First-principles data

Crystal, Symmetry, Case, Theory, Remark, Result, observed
Ga2NP, "P3m1, No. 156", -3% (0001) biaxial strain, PBE, -, "density of states within about 0.2 eV of the Fermi level 0.095 states/eV per atom; energy relative to the unstrained cell 20.68 meV/atom; mean in-plane stress, positive in tension -7.095 GPa", -
ordered Al0.5Ga0.5N, "R-3m, No. 166", -, PBE, doubtful, hole mass (harmonic mean over directions) 0.907 m_e, -
low-temperature 4H-SrMnO3, -, -1.5% (001) biaxial strain, PBE, not the ground state, largest spin moment on one atom 2.744 μB, "unstrained SrMnO3 (4-layer polytype, C2221): ordered moment = 2.27 μB (for Mn, neutron powder diffraction)"
LaRhSi3, I4mm, +2.4% shear strain between [100] and [001], PBEsol, -, computed band gap 0.0 eV, "unstrained LaRhSi3 (tI10 (BaNiSn3 type), I4mm): band gap = 0 eV (a metal, no gap)"
Ce3Ga, "Pm-3m, No. 221", -, PET-OMat-S (machine-learned potential), -, formation energy -0.2 eV per atom, -
ZnHgSeTe, "Pmm2, No. 25", +1% (100) biaxial strain, SevenNet-0 (machine-learned potential), without LO-TO splitting, highest zone-center phonon 157 cm⁻¹, -
TlAsS2, R-3m, -, r²SCAN, without LO-TO splitting, highest zone-center phonon 265 cm⁻¹, -
ZrTaAlC, "P-6m2, No. 187", -, PBE, -, computed band gap 0.0 eV, -
Ag2In, "P6_3/mmc, No. 194", -, PBE, doubtful: it includes the strain energy of another functional's geometry, formation energy 0.0 eV per atom, -
Cr3MoO12, "R-3, No. 148", -, PET-OMAD-S (machine-learned potential), -, volume 11 Å³ per atom, -
MnGeS2, C2/m, -1.5% biaxial strain in the (001) plane, PBE, doubtful: the gap is so narrow that the bands may be crossed or inverted, computed band gap 0.1 eV, -
α-Si3N4, "P31c, No. 159", -, PW91, -, computed band gap 4.7 eV, "optical gap = 5.6 eV (powder, diffuse reflectance edge)"
ZnO, F-43m, -, r²SCAN, -, volume 12 Å³ per atom, "ZnO (P63mc): volume = 11.90 Å³/atom (298 K, diffraction)"
MgCdZnO3, "P2_1, No. 4", -3% (001) biaxial strain, r²SCAN, -, "energy relative to the unstrained cell 12.64 meV/atom; mean in-plane stress, positive in tension -5.206 GPa", -
defect chalcopyrite HgGa2Te4, -, -, LDA, -, formation energy -0.2 eV per atom, -
CaMg4Y, "F-43m, No. 216", -, MACE-MPA-0 (machine-learned potential), -, bulk modulus 35 GPa, -